First-principles data

With PET-OMAD-S (machine-learned potential), we obtain for Mg6ZnGa in Pm-3 (remark: without LO-TO splitting) a highest optical phonon frequency at Γ of 388 cm-1.

Experiment gives unstrained TaNO (P21/c) a highest zone-centre phonon of 835 cm⁻¹ (powder, Raman at ambient conditions). With DFT-PBEsol, we obtain for beta-TaNO in P21/c (-1% biaxial strain in the (001) plane) (remark: without LO-TO splitting) a highest optical phonon frequency at Γ of 846 cm-1.

Calculations on CuAuSrSi2 in No. 119 (uniaxial strain ε = +1.6% along [001]) with PET-OMAD-S (machine-learned potential) (remark: without LO-TO splitting) yield a highest optical phonon frequency at Γ of 348 cm-1.

Calculations on ordered CaGa1.5Al0.5 in No. 8 with DFT (r2SCAN) (remark: without LO-TO splitting) yield a highest optical phonon frequency at Γ of 291 cm-1.

Calculations on Hf4Si2CN in No. 164 with PET-MAD-S 1.6 (machine-learned potential) (remark: without LO-TO splitting) yield a highest optical phonon frequency at Γ of 569 cm-1.

Calculations on Hf3SiO8 in No. 215 with DFT-PBEsol (remark: without LO-TO splitting) yield a highest optical phonon frequency at Γ of 806 cm-1.

Calculations on HfTl2Br6 in No. 12 with PET-MAD-S 1.6 (machine-learned potential) (remark: without LO-TO splitting) yield a highest optical phonon frequency at Γ of 205 cm-1.

Calculations on In3NaP2Te2 in No. 115 (-2% isotropic strain within the (001) plane) with hybrid DFT (HSE06) (remark: without LO-TO splitting) yield a highest optical phonon frequency at Γ of 326 cm-1.

Calculations on AlGa4As3Sb2 in No. 160 with DFT (r2SCAN) (remark: without LO-TO splitting) yield a highest optical phonon frequency at Γ of 363 cm-1.

With rVV10, we obtain for HfPtSSe3 in P3m1 (+4.5% biaxial strain in the (0001) plane) (remark: without LO-TO splitting) a highest optical phonon frequency at Γ of 255 cm-1.

Calculations on ε1-Cu3Ge in Pmmn (-1% uniaxial strain along [001]) with DFT-PBEsol (remark: without LO-TO splitting) yield a highest optical phonon frequency at Γ of 244 cm-1.

Calculations on Zr2TiCo6Sn3 in Immm with DFT-PBEsol (remark: without LO-TO splitting) yield a highest optical phonon frequency at Γ of 246 cm-1.

Calculations on SiH3I in Pmn21 (at 4.5 GPa) with CHGNet 0.3.0+D3(BJ) (machine-learned potential) (remark: without LO-TO splitting) yield a highest optical phonon frequency at Γ of 2431 cm-1.

With PET-OMat-S (machine-learned potential), we obtain for NiRu5 in No. 187 (uniaxial strain ε = +2.4% along [1-100]) (remark: without LO-TO splitting) a highest optical phonon frequency at Γ of 261 cm-1.

Calculations on Zn5HgS4Se2 in No. 156 with PET-OMat-S (machine-learned potential) (remark: without LO-TO splitting) yield a highest optical phonon frequency at Γ of 319 cm-1.

Calculations on NbVZrN3 in No. 156 with hybrid DFT (HSE06) (remark: without LO-TO splitting) yield a highest optical phonon frequency at Γ of 563 cm-1.

Measurements on unstrained As2Te3 (R-3m) find a highest zone-centre phonon of 198.3 cm⁻¹ (powder, 295 K, Raman scattering). With r²SCAN+D3(BJ), we obtain for β-As2Te3 ((0001) in-plane biaxial strain of +1.6%, no out-of-plane cell relaxation) (remark: without LO-TO splitting) a highest optical phonon frequency at Γ of 200 cm-1.

With DFT-PBEsol, we obtain for Hf3Ni2Cu in P4/mmm (remark: without LO-TO splitting) a highest optical phonon frequency at Γ of 162 cm-1.

Calculations on Ag2GaBO4 in I-4 (+1.5% biaxial strain in the (001) plane) with DFT (r2SCAN) (remark: without LO-TO splitting) yield a highest optical phonon frequency at Γ of 876 cm-1.

Calculations on CoNi5 in Cmmm (on the lattice of CoCu5) with DFT-PBEsol (remark: without LO-TO splitting) yield a highest optical phonon frequency at Γ of 250 cm-1.

Calculations on AlKS2 in No. 115 with GAM (remark: without LO-TO splitting) yield a highest optical phonon frequency at Γ of 459 cm-1.

Calculations on InCd2AuS4 in No. 121 with DFT-PBEsol (remark: without LO-TO splitting) yield a highest optical phonon frequency at Γ of 306 cm-1.

Calculations on WNb in No. 227 (uniaxial strain ε = -3% along [001]) with PET-OMat-S (machine-learned potential) (remark: without LO-TO splitting) yield a highest optical phonon frequency at Γ of 248 cm-1.

Calculations on Hf5BN4 in I4/m with DFT-PBEsol (remark: without LO-TO splitting) yield a highest optical phonon frequency at Γ of 682 cm-1.